Simulation summary

Td-WTe$_{2}$ by PBE+D3(BJ) -> volume 24.8 Å³ per atom
TiPtCuAl$_{3}$ (Amm2) by DFT-PBE -> volume 14.8 Å³ per atom
ordered TlBr$_{0.5}$Cl$_{0.5}$ (P4/mmm) by DFT-PBEsol -> volume 33.5 Å³ per atom
Cs$_{2}$TiBrI$_{2}$Cl$_{3}$ (Cm) by DFT (LDA) -> volume 31.8 Å³ per atom
ordered Hf$_{0.75}$Zr$_{0.25}$N (Imm2) by PET-OMat-S (machine-learned potential) -> volume 11.8 Å³ per atom
CrWMoO9 (P2/m) by PET-MAD-S 1.6 (machine-learned potential) -> volume 14.2 Å³ per atom
Zr$_{3}$SSe$_{5}$ (Cm) by r2SCAN+D3(BJ) -> volume 25.1 Å³ per atom
ZrHfTi$_{2}$O$_{8}$ (P$\bar{1}$) by optB88-vdW -> volume 11.7 Å³ per atom
FeB-type HfSi by PET-OMAD-S (machine-learned potential) -> volume 16.7 Å³ per atom; vs experimental value: volume 16.97 Å³/atom (diffraction)
zincblende GaBi by WC -> volume 32.4 Å³ per atom
MoSnSi (P3$_{2}$12) by MACE-MPA-0 (machine-learned potential) -> volume 16.3 Å³ per atom
SrHfSi3O9 (P-6c2) by SevenNet-0 (machine-learned potential) -> volume 14.0 Å³ per atom
ordered Ba$_{0.25}$Sr$_{0.75}$ (Fm$\bar{3}$m) by PET-OMAD-S (machine-learned potential) -> volume 52.9 Å³ per atom
Ca$_{4}$OF$_{6}$ (P4$_{2}$/nmc) by DFT (LDA) -> volume 13.9 Å³ per atom
MgCuAl$_{2}$ (Cmcm) by DFT-r2SCAN -> volume 16.2 Å³ per atom; vs experimental value: volume 16.55 Å³/atom (diffraction)
Mo$_{4}$AlCrN$_{6}$ (R3) by MS2 -> volume 9.4 Å³ per atom